Computed values

GGA-PBEsol run on zinc-blende GaP in F-43m, +1% uniaxial strain along [110] finished: computed lowest direct bandgap = 1.692 eV; vs lab value: unstrained GaP (F-43m): smallest direct gap = 2.78 eV (E0 end point of the alloy series)
HSE06 run on LuCuNBr in P3m1, at the lattice parameters of LuCuNI finished: computed lowest direct bandgap = 3.385 eV
HSE06 run on GaSe (gallium selenide) in P63/mmc, at the lattice parameters of GaS finished: computed lowest direct bandgap = 2.537 eV; vs lab value: unstrained GaSe (P63/mmc): smallest direct gap = 1.97 eV (powder, diffuse reflectance)
GGA-PBEsol run on WSnO4 in Pnna, -1.2% biaxial strain in the (010) plane finished: computed lowest direct bandgap = 0.792 eV; vs lab value: unstrained WSnO4 (β, cubic, P213): band gap = 2.6 eV
mBJ run on MgZnO2 (magnesium zinc oxide) in P3m1, (0001) in-plane biaxial strain of +1% finished: computed lowest direct bandgap = 3.243 eV; vs lab value: MgZnO2 (alloy, P63mc): band gap = 4.5 eV (film)
GGA-PBE run on CdZn3S4 (cadmium zinc sulfide) in P3m1, +1.6% uniaxial strain parallel to [0001] finished: computed lowest direct bandgap = 1.426 eV; vs lab value: Cd0.25Zn0.75S (alloy, P63mc): band gap = 3.2 eV (film, optical absorption)
HSE06@PBE run on InGaAl2O6 in Cm, -1% uniaxial strain along [100] finished: computed lowest direct bandgap = 4.631 eV
PW91 run on BaAl2HfO6 (barium aluminum hafnium oxide) in R32 finished: computed lowest direct bandgap = 3.325 eV
GGA-PBE run on Cd2SSe in P3m1, (10-10) in-plane biaxial strain of +2.4% finished: computed lowest direct bandgap = 0.441 eV
HSE06@PBE run on B3P2As in Imm2 finished: computed lowest direct bandgap = 2.583 eV
HSE06 run on YTaBr7Cl in P1, +2.4% biaxial strain in the (100) plane, other dimensions held finished: computed lowest direct bandgap = 2.468 eV
HSE06@PBE run on NaAgLi2H8N4 in C2, +3.6% uniaxial strain parallel to [001] finished: computed lowest direct bandgap = 4.114 eV